According to PBEsol, GaAlSb2 in C222 has a lowest optical phonon at the zone centre (negative if imaginary) of 17.86 cm⁻¹.
According to PBEsol, Cs3Br2Cl in P-3m1 (remark: doubtful) has a hole mass (harmonic mean over directions) of 1.124 m_e.
At the HSE06@PBE level, CaCN2 in No. 166 (at 5 GPa) shows a calculated smallest direct gap of 5.753 eV.
According to PBEsol, TaV3 in No. 225 has a bulk modulus of 196 GPa.
According to PBEsol, zinc-blende InSb has a Poisson's ratio (Hill average) of 0.299, a longitudinal speed of sound in a polycrystal of 3.491 km/s, a transverse speed of sound in a polycrystal of 1.870 km/s and an elastic Debye temperature of 190.7 K. As measured, it has a Poisson's ratio of 0.27 (sphalerite), a longitudinal speed of sound of 3.66 km/s (298 K), a transverse speed of sound of 1.91 km/s (293 K) and a Debye temperature of 207 K.
At the PBEsol level, full-Heusler ScPd2Sn (remark: without LO-TO splitting) shows a top optical phonon of 211 cm-1.
At the PET-OMAD-S (machine-learned potential) level, 3C-SiC in No. 216 (remark: without LO-TO splitting) shows a top optical phonon of 781 cm-1. When it is measured, the highest zone-centre phonon is 797.5 cm⁻¹ (3C (zinc blende), 292 K, FTIR reflectance).
According to r²SCAN, AlIrAgCu in P3m1 has an elastic constant C13 of 98.42 GPa, an elastic constant C33 of 276.0 GPa, an elastic constant C44 of 47.78 GPa, a Drude plasma energy (mean over directions) of 6.357 eV, a Drude plasma energy (in the basal plane) of 6.571 eV and a Drude plasma energy (along c) of 5.906 eV.
At the PBE level, rutile-type MgH2 shows a calculated smallest direct gap of 4.561 eV.
According to PBEsol, VWCO in No. 160 (remark: without LO-TO splitting) has a top optical phonon of 785 cm-1.
According to PET-OMAD-S (machine-learned potential), LaLiGe in No. 186 has a volume of 22.4 Å³/atom.
At the WC level, BN in No. 216 shows a volume of 5.9 Å³/atom. Experimentally, BN (F-43m) has a volume of 5.91 Å³/atom (diffraction).
According to PET-MAD-S 1.6 (machine-learned potential), CdHgS2 in P-4m2 has a volume of 25.8 Å³/atom.
According to PBEsol, bct In (at 2 GPa) has a volume of 24.6 Å³/atom. Experiment gives In (I4/mmm) at ambient pressure a volume of 25.49 Å³/atom (diffraction).
According to r²SCAN, D022 TaAl3 has a volume of 15.6 Å³/atom. Experiment gives it a volume of 15.75 Å³/atom (293 K, diffraction).
At the SevenNet-0 (machine-learned potential) level, Rh2P in No. 225 shows an energy of formation of -0.72 eV/atom.
At the PBE0@PBE level, NaNCO in No. 160 (+0.75% biaxial strain in the (0001) plane) shows a calculated band gap of 6.69 eV.
At the PBE level, AgMo in No. 129 shows an energy of formation of 0.42 eV/atom.
At the PET-OMAD-S (machine-learned potential) level, MgCdS2 in P-4m2 (+2% biaxial strain in the (001) plane) shows an energy relative to the unstrained cell of 2.553 meV/atom and a mean in-plane stress, positive in tension of 0.851 GPa.
At the r²SCAN level, A15 V3Sn shows a density of states within about 0.2 eV of the Fermi level of 1.253 states/eV per atom.
According to PBEsol, antifluorite Rb2S in Fm-3m (-1.2% biaxial strain in the (110) plane) has a lowest optical phonon at the zone centre (negative if imaginary) of 83.31 cm⁻¹, a mean lattice thermal conductivity at 300 K of 2.800 W/(m K) and a mean lattice thermal conductivity at 300 K with a single isotope of each element of 2.816 W/(m K).
At the PBEsol level, Ca2PI in No. 166 (at 8 GPa) shows a change in volume of -14.48 %.
According to PBEsol, TiTaN in No. 156 has an elastic Debye temperature of 499.1 K.
At the PET-OMat-S (machine-learned potential) level, AlHfC2 in No. 187 shows a bulk modulus of 166 GPa.